DFT results

Compound & Symmetry & Case & measured & Theory & Remark & Result \\
\hline
demicheleite-(Br) (BiSBr) & Pnma & on the r2SCAN+rVV10 structure & band gap 1.95 eV (experimental value quoted from Springer Materials) & evGW0 & - & computed band gap 3.0 eV \\
β-gallium(II) sulfide & P6$_3$/mmc & - & band gap 2.55 eV (derivative of transmittance and reflectance spectra) & MS2 & - & computed band gap 2.3 eV \\
orthorhombic antimony triselenide & Pnma & - & - & PBEsol & the highest of several in any direction & long-wavelength LO phonon frequency ω$_{LO}$ 216 cm^-1 \\
β-gallium(III) oxide & C2/m & - & formation enthalpy -1080 kJ/mol (298 K) & r²SCAN+D4 & - & formation energy from the elements -2.1 eV atom⁻¹ \\
RbCu$_2$VS$_4$ & Ama2 & - & volume 22.71 Å³/atom (293 K, diffraction) & HSE06+D3 & - & V/N 21 A^3/atom \\
α-Ce$_3$Al & - & - & - & r²SCAN0 & - & μ$_{spin}$(Ce) 1.24 Bohr magnetons \\
pyrite-type manganese ditelluride & - & - & - & BLYP & in its own antiferromagnetic order & net spin moment 0.0 μ_B/atom \\
rock-salt barium monoxide & Fm$\bar{3}$m & - & bulk modulus 66.2 GPa (halite, isothermal) & vdW-DF-cx & - & incompressibility 78 GPa \\
yttrium(III) chloride & C2/m & - & a = 6.92, b = 11.94, c = 6.44 Å (diffraction, on the paper's own axes) & LDA & - & a-axis length 6.765 Å; unit-cell parameter b 11.621 Å; lattice parameter c 6.150 Å; unit-cell angle β 111.29 ° \\
La$_4$FeSb$_2$S$_{10}$ & Pbcm & - & - & HSE06 & - & computed minimum direct band gap 2.12 eV \\
Zn2In2S5 & R3m & - & volume 22.00 Å³/atom (diffraction) & vdW-DF3-opt2 & - & V/N 22 A^3/atom \\
KTP-type thallium titanyl phosphate & - & - & - & HSEsol & - & computed band gap 4.0 eV \\
Ba$_2$GdInSe$_5$ & Cmc2$_1$ & - & - & r²SCAN0 & - & formation energy from the elements -2.0 eV atom⁻¹ \\
LaCOB & Cm & - & volume 13.01 Å³/atom (diffraction) & HSE06 & - & V/N 13 A^3/atom \\
monoclinic perovskite bismuth manganite & C2/c & - & - & vdW-DF2 & the same as without the splitting, since it is a metal in vdW-DF2 & highest zone-centre mode frequency (LO/TO splitting included) 492 cm^-1 \\
ScNi & Pm$\bar{3}$m & - & volume 15.94 Å³/atom (diffraction) & r2SCAN & - & V/N 16 A^3/atom \\
CaZn2 & Imma & - & - & RPBE & - & isotropic shear modulus 21.5 GPa; isotropic modulus of elasticity E 54.4 GPa; isotropic Poisson ratio ν 0.264; single-crystal elastic constant C11 86.9 GPa; single-crystal elastic constant C12 12.2 GPa; single-crystal elastic constant C13 30.0 GPa \\
CdI2-type cobalt bromide & - & - & formation enthalpy -55 kcal/mol, or -0.795 eV/atom (CdI2 type) & r²SCAN+D3 & D3 may have made this false & formation energy from the elements -0.6 eV atom⁻¹ \\
NaCl-type neodymium mononitride & - & - & formation enthalpy -1.58 eV/atom (NaCl type) & LDA & - & formation energy from the elements -1.6 eV atom⁻¹ \\
B2 nickel titanium & - & - & formation enthalpy -67.7 kJ/mol (B2, 298.15 K, calorimetry) & r2SCAN & - & formation energy from the elements -0.3 eV atom⁻¹ \\
chalcopyrite lithium indium telluride & - & - & a = 6.418, c = 12.498 Å (chalcopyrite) & LAK & - & a-axis length 6.587 Å; lattice parameter c 12.932 Å \\
C15 ZrMo$_2$ & - & - & a = 7.596 Å (C15) & PBE & - & a-axis length 7.609 Å \\
chalcopyrite silver thiogallate & - & - & a = 5.756, c = 10.299 Å (chalcopyrite, 301 K, X-ray powder diffraction) & rVV10 & - & a-axis length 5.816 Å; lattice parameter c 10.570 Å \\
B2 TiCo & Pm-3m & - & - & vdW-DF2 & - & μ$_{spin}$(Ti) 0.03 Bohr magnetons; μ$_{spin}$(Co) 1.01 Bohr magnetons \\